Ag3Ca2Y in P4/mmm | r2SCAN | Drude plasma frequency: 4.9 eV | ⟨v_F²⟩^(1/2): 0.56 ×10⁶ m/s | Fermi-level density of states g(EF) summed over spin: 0.74 per eV per atom | electron–phonon mass-enhancement parameter λ: 0.36 | transport e-ph coupling strength (λtr): 0.37 | median phonon energy weighted by α_tr²F(ω)/ω: 8.4 meV
Ag3Sn in I4/mmm | r2SCAN | Drude plasma frequency: 7.1 eV | ⟨v_F²⟩^(1/2): 1.06 ×10⁶ m/s | Fermi-level density of states g(EF) summed over spin: 0.32 per eV per atom | electron–phonon mass-enhancement parameter λ: 0.44 | transport e-ph coupling strength (λtr): 0.46 | median phonon energy weighted by α_tr²F(ω)/ω: 8.7 meV
Ca2N in R-3m | r2SCAN | Drude plasma frequency: 2.8 eV | ⟨v_F²⟩^(1/2): 0.53 ×10⁶ m/s | Fermi-level density of states g(EF) summed over spin: 0.26 per eV per atom | electron–phonon mass-enhancement parameter λ: 0.10 | transport e-ph coupling strength (λtr): 0.07 | median phonon energy weighted by α_tr²F(ω)/ω: 27 meV [observed: plasma energy 2.78 eV (Drude-Lorentz fit to reflectivity)]
CaGe3Ir in I4mm | PBEsol + SOC | Drude plasma frequency: 4.0 eV | ⟨v_F²⟩^(1/2): 0.59 ×10⁶ m/s | Fermi-level density of states g(EF) summed over spin: 0.33 per eV per atom | electron–phonon mass-enhancement parameter λ: 0.47 | transport e-ph coupling strength (λtr): 0.46 | median phonon energy weighted by α_tr²F(ω)/ω: 13 meV
Zr2IrSi2 in P4/mbm | PBEsol + SOC | Drude plasma frequency: 2.2 eV | ⟨v_F²⟩^(1/2): 0.24 ×10⁶ m/s | Fermi-level density of states g(EF) summed over spin: 0.53 per eV per atom | electron–phonon mass-enhancement parameter λ: 0.36 | transport e-ph coupling strength (λtr): 0.38 | median phonon energy weighted by α_tr²F(ω)/ω: 18 meV
AlCN2Ti4 in P63/mmc | r2SCAN | ωp (E ∥ a): 2.3 eV | ħω_p,c: 1.6 eV
ZrIrSi in Pnma | PBEsol + SOC | ωp (E ∥ a): 2.2 eV | Drude plasma frequency along b: 2.7 eV | ħω_p,c: 3.1 eV
Mg3Pd4Zn in I4/mmm | r2SCAN | ωp (E ∥ a): 5.9 eV | ħω_p,c: 8.2 eV
CuGeTa4 in I422 | PBEsol + SOC | Drude plasma frequency: 3.4 eV | ⟨v_F²⟩^(1/2): 0.36 ×10⁶ m/s | Fermi-level density of states g(EF) summed over spin: 0.56 per eV per atom | electron–phonon mass-enhancement parameter λ: 0.40 | transport e-ph coupling strength (λtr): 0.42 | median phonon energy weighted by α_tr²F(ω)/ω: 13 meV
Sc5Sb4Te in I4/m | r2SCAN | Drude plasma frequency: 3.2 eV | ⟨v_F²⟩^(1/2): 0.61 ×10⁶ m/s | Fermi-level density of states g(EF) summed over spin: 0.26 per eV per atom | electron–phonon mass-enhancement parameter λ: 0.14 | transport e-ph coupling strength (λtr): 0.18 | median phonon energy weighted by α_tr²F(ω)/ω: 23 meV
ErGaNi in Pnma | r2SCAN | ωp (E ∥ a): 3.7 eV | Drude plasma frequency along b: 4.2 eV | ħω_p,c: 2.9 eV
Sc5SiSe4 in I4/m | r2SCAN | Drude plasma frequency: 4.1 eV | ⟨v_F²⟩^(1/2): 0.51 ×10⁶ m/s | Fermi-level density of states g(EF) summed over spin: 0.50 per eV per atom | electron–phonon mass-enhancement parameter λ: 0.34 | transport e-ph coupling strength (λtr): 0.42 | median phonon energy weighted by α_tr²F(ω)/ω: 21 meV